Calculated properties

formula & space group & case & experiment & method & electron affinity [eV] \\
\hline
MgSnSSe(11-20) surface & R3m & 7.8 Å film & - & PBE & 3.48 \\
2H-gallium(III) antimonide(11-20) surface & - & 6.5 Å film & GaSb (zinc blende, F-43m): electron affinity 4.06 eV & PBEsol & 4.49 \\
hexagonal-diamond germanium(10-10) surface & P6$_3$/mmc & 10.4 Å film, hydrogen-capped & - & PBE & 3.06 \\
ordered Zr$_{0.5}$Ti$_{0.5}$O$_2$(110) surface & C2/m & 11.0 Å film & - & PBEsol & 3.82 \\
half-Heusler titanium nickel stannide(110) surface & - & 4.1 Å film & - & PBEsol & 4.17 \\
monoclinic indium(II) selenide & C2/m & sheet, 2 layers & InSe (layered, R3m): electron affinity 4.45 eV (few layers) & r2SCAN & 3.80 \\
beta-TaNO(001) surface & - & 5.2 Å film & - & PBE & 4.59 \\
ScNbCo$_2$Sb$_2$(11-20) surface & R3m & 8.3 Å film & - & PBE & 3.97 \\